We ran LAK on alpha-BiTaO4 and found that its lattice constant a is 5.722 Å, its lattice constant b is 11.866 Å and its unit cell dimension c is 5.034 Å. Experiment gives BiTaO4 (Pnna) a = 5.638, b = 11.773, c = 4.961 Å (diffraction, on the paper's own axes). When thortveitite-type Mn2P2O7 is calculated with HSE06+D3 (remark: D3 may have made this false), the theoretical E_g is 5.38 eV. When TaFe2 in P63/mmc is calculated with MACE-MPA-0 (a learned potential that was trained on PBE), at its own relaxed structure and not DFT's, the volume per atom is 13.2 A^3/atom. When tetragonal CsAuI3 perovskite is calculated with HSE06, the formation energy is -0.80 eV per atom. We ran r2SCAN on B33 ZrPt and found that its formation energy is -1.21 eV per atom. As measured, ZrPt (Cmcm) has a formation enthalpy of -190 kJ/mol. We ran revPBE+D3 on filled skutterudite EuOs4Sb12 and found that its net magnetic moment μ is 0.36 Bohr magnetons per atom. In the lab, it shows a saturation moment per atom of 0.3529 μB (1.8 K, magnetisation). When skutterudite EuRu4Sb12 is calculated with HSE06+D3, the volume per atom is 22.5 A^3/atom. When Cs5P5Se12 in P-4, No. 81 is calculated with revTPSS, the theoretical E_g is 1.66 eV. In the lab, it shows an optical gap of 2.17 eV (approximate absorption edge). When rock salt AgF in Fm-3m, No. 225 is calculated with HSEsol, the volume per atom is 14.7 A^3/atom. When it is measured, the volume is 14.89 Å³/atom (diffraction). When T′-Nd2CuO4 in I4/mmm, No. 139 is calculated with r2SCAN0 (remark: in its own antiferromagnetic order; 4f moments left out), the net magnetic moment μ is 0.00 Bohr magnetons per atom. When stannite Cu2ZnSnSe4 is calculated with revPBE+D3 (remark: without LO-TO splitting), the highest phonon wavenumber at q = 0 (without LO–TO splitting) is 235 cm⁻¹. In experiments on Cu2ZnSnSe4 (I-4), the highest zone-centre phonon is 236 cm⁻¹ (powder, Raman). When InAs is calculated with r2SCAN, the formation energy is -0.39 eV per atom. Experiment gives it a formation enthalpy of -58.6 kJ/mol, or -0.304 eV/atom (298 K).